First-principles data

The (001) surface of SnO2 (Pnma) (5.6 Å film) was studied in HISS, where its calculated electronic band gap equals 3.74 eV. When bulk SnO2 (rutile, P42/mnm) is measured, the band gap is 3.7 eV (0 K).

Cd2 O1 Zr4 (P1̄, no. 2) was studied in HSE06 hybrid DFT, where its calculated electronic band gap equals 0.00 eV.

The (10-11) surface of PtPd2Te6 (R-3) (11.3 Å film) was studied in DFT (PBEsol), where its calculated electronic band gap equals 0.00 eV.

Within HSEsol, Rb2NaAs (P63/mmc) is found to have a calculated electronic band gap of 0.56 eV.

Within HSE06 hybrid DFT, Pd7 Ti3 (C2/m, no. 12) is found to have a calculated electronic band gap of 0.00 eV.

A (0001)-oriented surface of As8 Pd3 Rh1 (R3̄, no. 148) (3.5 Å thick) was studied in DFT (PBEsol), where its calculated electronic band gap equals 0.00 eV.

Within HSE06 hybrid DFT, a (112̄0)-oriented surface of Al1 As1 Cd1 Se1 (R3m, no. 160) (6.2 Å thick) is found to have a calculated electronic band gap of 1.78 eV.

Within HSE06 hybrid DFT, the (110) surface of ScZrP2 (P4/mmm) (10.5 Å film) is found to have a calculated electronic band gap of 0.00 eV.

Within HISS, a (100) slab of Co1 Ni1 Pt2 (film thickness ca. 9 Å, Miller indices {110} in the underlying tetragonal lattice, Ru substitution at the outermost Pt positions) is found to have a calculated electronic band gap of 0.00 eV.

Within HSE12s, a (100)-oriented surface of Ge2 Sr1 Zn2 (P4/nmm, no. 129) (8.7 Å thick) is found to have a calculated electronic band gap of 0.00 eV. Measurements on bulk Ge2 Sr1 Zn2 (I4/mmm) find a band gap of 0 eV (metallic, no gap).

Within HISS, a (112̄0)-oriented surface of Ni₃C (nickel carbide) (P6₃22, no. 182) (11.3 Å thick) is found to have a calculated electronic band gap of 0.00 eV.

A (001)-oriented surface of Cr1 Ga5 Ti6 (Immm, no. 71) (12.0 Å thick) was studied in HSE06 hybrid DFT, where its calculated electronic band gap equals 0.00 eV.